How well do first-principles methods describe LaAgSb2 (P4/nmm)?

Highest zone-center phonon (calculated without LO-TO splitting): calculated: HSE 154.2 cm⁻¹; PET-OMAD-S (machine-learned potential) 151.2 cm⁻¹; PET-MAD-S 1.6 (machine-learned potential) 136 cm⁻¹; GGA-PBEsol 160.5 cm⁻¹; PET-OMat-S (machine-learned potential) 144 cm⁻¹; r²SCAN 149.4 cm⁻¹; r2SCAN+rVV10 156 cm⁻¹ | lab: 151 cm⁻¹ (single crystal, 295 K, Raman)
Band gap: calculated: HSE 0.00 eV; optB88-vdW 0.00 eV; mBEEF 0.00 eV; r2SCAN+rVV10 0.00 eV; GGA-PBE 0.00 eV; r²SCAN 0.00 eV; rev-vdW-DF2 0.00 eV; r2SCAN+SOC 0.00 eV; PBE+SOC 0.00 eV; GGA-PBEsol 0.00 eV; BEEF-vdW 0.00 eV; BLYP 0.00 eV; revTPSS 0.00 eV; LDA 0.00 eV | lab: 0 eV (a metal, no gap)
Lattice constant a: calculated: rev-vdW-DF2 4.419 Å; PBE0 4.386 Å; BLYP 4.512 Å; RPBE 4.468 Å; revPBE+D3 4.362 Å; HSE 4.387 Å; r²SCAN 4.404 Å; GGA-PBEsol 4.377 Å; r2SCANh 4.389 Å; GGA-PBE 4.435 Å; LDA 4.344 Å; LAK 4.477 Å; revPBE 4.459 Å; r2SCAN+D3 4.379 Å | lab: 4.391 Å (tetragonal ZrCuSi2-type, powder XRD); 4.394 Å (tetragonal layered, single crystal, 240 K, single-crystal X-ray diffraction)